Calculated properties

| compound | symmetry | system | theory | remark | result | expt. |
|---|---|---|---|---|---|---|
| Zn8Hg7MgS16 | P1 | - | r2SCANh | - | computed VBM–CBM gap 1.65 eV | - |
| B2CS | R3m | H in an interstitial position (H(i)) | r2SCAN+rVV10, against HSE06's band edges | - | EC − ED 1.32 eV; acceptor energy level EA measured from the top of the valence band 1.05 eV; deepest defect energy level (above the VBM or below the CBM, whichever is closer) 1.05 eV; formation energy of H_i⁺ at the VBM 0.56 eV | - |
| InSbSe | Pbam | - | r2SCAN+rVV10 | - | net magnetization 0.00 Bohr magnetons per atom | - |
| Ga4Ba | I4/mmm | - | r2SCAN+rVV10 | - | ρ 6.29 g cm⁻³; cohesive energy of the solid 3.40 eV/atom; density of states at the Fermi level 0.258 per eV per atom | - |
| AgCsCO3 | Ibca | - | DFT-r2SCAN | - | bulk modulus B0 28 GPa | - |
| Ag2CuAsS4 | I-4 | - | an optimally tuned hybrid (PBE-based, with a spin-orbit correction) | - | computed smallest vertical gap minus fundamental gap at the optimally tuned hybrid level 0.00 eV | - |
| AlCr4 | I4/m | (110) face | DFT-r2SCAN | - | surface energy γ 2.48 J/m² | - |
| PbGe4Te4Se | R3m | (10-14) face | r2SCAN+rVV10 | - | surface energy γ 0.46 J/m² | - |
| K2SeO3 | P-3 | - | r2SCAN+rVV10 | - | bulk modulus B0 33 GPa | - |
| Sc3S4 | I4/mmm | - | DFT-r2SCAN | - | formation enthalpy -2.17 eV/atom | - |
| LiTi2O4 | P2/m | - | r2SCAN+U | - | volume per atom 10.7 Å^3/atom | LiTi2O4 (Fd-3m): volume = 10.55 Å³/atom (diffraction) |
| InHgAg6 | Amm2 | - | DFT-r2SCAN | - | net magnetization 0.00 Bohr magnetons per atom | - |
| In2Ag2SiS6 | Cc | (11-1) face | DFT-r2SCAN | may be polar | surface energy γ 0.41 J/m² | - |
| Nb3TaSe2 | C2/m | - | r2SCAN+rVV10 | - | shear modulus 65 GPa; elastic modulus 168 GPa | - |
| tetradymite (Bi2Te2S) | - | - | optB86b-vdW | - | ρ 7.39 g cm⁻³; energy above the convex hull of competing phases -14 meV/atom | density = 7.3 g/cm³ (tetradymite) |
| Rh3Ru4 | P-3m1 | - | DFT-r2SCAN | - | volume per atom 13.6 Å^3/atom | - |